First-principles data

In experiments on Ga0.5In0.5P (alloy, F-43m), the band gap is 1.9 eV (298 K, direct, disordered, lattice-matched to GaAs, spectroscopic ellipsometry). When InGaP2 (space group P3m1) is calculated with PBEsol+D3(BJ), the calculated VBM–CBM gap is 0.65 eV. We ran PW91 on the (11-20) surface of KNaI2 (space group R-3m) (9.4 Å film) and found that its EA is 1.55 eV. We ran rVV10 on Sb substituting for Se (site 1 of 2) in Ge4SSe2Te (space group Pm) (1 in 8) and found that its energy of substitution is 1.48 eV. When TiNbSi4 (space group F222) is calculated with PET-MAD-S 1.6 (machine-learned potential), the formation energy per atom is -0.54 eV atom⁻¹. We ran WC on Hf2Ti2AuZn (space group Cm) and found that its calculated VBM–CBM gap is 0.00 eV. When the (110) surface plane of antifluorite Na2Se (19.3 Å film) is calculated with HSE06@PBE, the calculated min. direct gap is 2.916 eV. We ran DFT (r2SCAN) on the (11-20) surface plane of CuInO2 (space group P3m1) (5.2 Å film) and found that its EA is 4.68 eV. When a sheet of Hf2SnS3Se3 is calculated with DFT (PBEsol), the average distance from each atom to its closest neighbor is 2.578 Å, the thickness between the outermost atoms is 3.275 Å, the a-axis lattice constant is 3.675 Å, the mean Sn–neighbor distance (6 nearest neighbors) is 2.601 Å and the mean Hf–neighbor distance (6 nearest neighbors) is 2.622 Å. We ran DFT (PBE) on the (0001) surface plane of Mn3Ir (space group P63/mmc) (4.0 Å film) (remark: doubtful) and found that its surface formation energy is 2.56 J/m^2. When N substituting for C (site 1 of 2) in Si3C2Ge (space group P21) (1 in 8) is calculated with PET-OMat-S (machine-learned potential), the energy of substitution is -0.45 eV. In the lab, bulk SiC (3C, F-43m) shows a band gap of 2.3 eV (indirect). When the (110) surface plane of zinc-blende SiC (9.3 Å film, hydrogen-capped) is calculated with hybrid DFT (HSE06), the calculated VBM–CBM gap is 2.98 eV. When MgO (Fm-3m) is measured, the electron affinity is 1 eV. We ran vdW-DF-C09 on the (11-20) surface plane of wurtzite MgO (9.9 Å film) and found that its EA is 2.28 eV. We ran MACE-MPA-0 (machine-learned potential) on the point defect Ba_{K} in KNO3-III (1 in 7) and found that its energy of substitution is -2.19 eV. As measured, bulk Sb2S3 (orthorhombic stibnite, Pnma) has a band gap of 1.7 eV (single crystal, optical absorption). When a sheet of Sb2S3 (space group R-3m) (3 layers) is calculated with PBE+D3(BJ), the calculated VBM–CBM gap is 0.38 eV. In experiments on bulk SiO2 (P42/mnm), the optical gap is 8.75 eV (single crystal, 290 K, optical absorption threshold). We ran HSE06@PBE on the (010) surface plane of SiO2 (space group Pna21) (7.0 Å film) and found that its calculated min. direct gap is 5.572 eV. When the point defect Ge_{Al} (next to 6 Al, 4 Ir and 4 Ni) in IrCoNiAl3 (space group P4mm) (16.7% Ge) is calculated with DFT (PBE), the density of states N(E) averaged over approximately EF ± 0.4 eV is 0.424 states/eV per atom, the spin polarisation of the electronic states near the Fermi level is 2.08 %, the total magnetization of the cell is 0.979 μ_B and the maximum site-projected spin moment is 0.485 μ_B. When the (11-20) surface of ScInAl2N4 (space group R-3m) (4.6 Å film) is calculated with LAK (remark: doubtful: it includes the strain energy of another functional's geometry), the surface formation energy is 2.55 J/m^2. When the (110) surface plane of zinc-blende ZnS (3.8 Å film) is calculated with DFT (PBEsol), the surface formation energy is 0.42 J/m^2. We ran DFT (PBEsol) on ordered AlAs0.5Sb0.5 (space group Pmm2) and found that its mh* (harmonic average over directions) is 0.288 m_e, its arithmetic mean of the Voigt and Reuss shear moduli is 33.27 GPa, its Young's modulus E in the Hill approximation is 84.55 GPa, its Poisson's ratio (Voigt–Reuss–Hill average) is 0.271, its Vickers hardness predicted by an empirical model is 5.025 GPa and its polycrystalline longitudinal sound velocity is 5.137 km s⁻¹. In the lab, NbC (Fm-3m) shows a volume of 11.16 Å³/atom (diffraction). When NbC (space group P63/mmc) is calculated with MACE-MPA-0 (machine-learned potential), the volume is 11.3 Å³ per atom. We ran DFT (PBE) on the (001) surface plane of orthorhombic IrSi (6.3 Å film) (remark: doubtful: it includes the strain energy of another functional's geometry) and found that its surface formation energy is 2.32 J/m^2. We ran DFT-LDA on rock-salt ZrN (space group Fm-3m) and found that its density of states N(E) averaged over approximately EF ± 0.2 eV is 0.336 states/eV per atom and its mean Fermi velocity ⟨vF⟩ is 10.16 10⁵ m/s. When a sheet of beta-InSe (space group P63/mmc) (1 layer) is calculated with r2SCAN+D3(BJ), the ionization potential is 6.30 eV. When SrCaHfGeO6 (space group F-43m) is calculated with DFT (PBEsol), the formation energy per atom is -2.93 eV atom⁻¹. When the (100) surface of NaAg4Br5 (space group C2/m) (12.0 Å film) is calculated with DFT-LDA (remark: doubtful: it includes the strain energy of another functional's geometry), the surface formation energy is 0.33 J/m^2. When HfZrNb2O8 (space group I-42m) is calculated with DFT (PBEsol), the ZrNbO4–HfNbO4 mixing energy (P-4m2 endmembers as reference) is 0.015 meV per atom. Experiment gives GeBi2Te4 (hexagonal, R-3m) a density of 7.54 g/cm³. When GeBi2Te4 (space group R3m) is calculated with rev-vdW-DF2, the a-axis lattice constant is 4.353 Å, the length of lattice vector c is 41.68 Å, the ρ is 7.289 g/cm³, the average distance from each atom to its closest neighbor is 3.041 Å and the average interlayer spacing is 13.89 Å. We ran DFT (r2SCAN) on Hf4NbC5 (space group I4/mmm) and found that its density of states N(E) averaged over approximately EF ± 0.2 eV is 0.187 states/eV per atom. We ran optB86b-vdW on the (11-20) surface plane of ordered CdS0.5Se0.5 (space group R-3m) (8.0 Å film) and found that its calculated VBM–CBM gap is 0.19 eV. We ran DFT (PBEsol) on the (110) surface of pyrite-type NiS2 (space group Pa-3) (5.9 Å film) and found that its density of states N(E) averaged over approximately EF ± 0.2 eV is 0.670 states/eV per atom. We ran AM05 on the (11-20) surface plane of AgCrTe2 (space group P-3m1) (6.3 Å film) and found that its electron work function is 4.69 eV. We ran r2SCAN+rVV10 on the point defect Fe_{Al} (site 1 of 3) in RuPtCu2Al4 (space group Cmm2) (25% Fe) and found that its density of states N(E) averaged over approximately EF ± 0.4 eV is 0.347 states/eV per atom, its spin polarisation of the electronic states near the Fermi level is -8.79 %, its total magnetization of the cell is 3.724 μ_B and its maximum site-projected spin moment is 3.117 μ_B.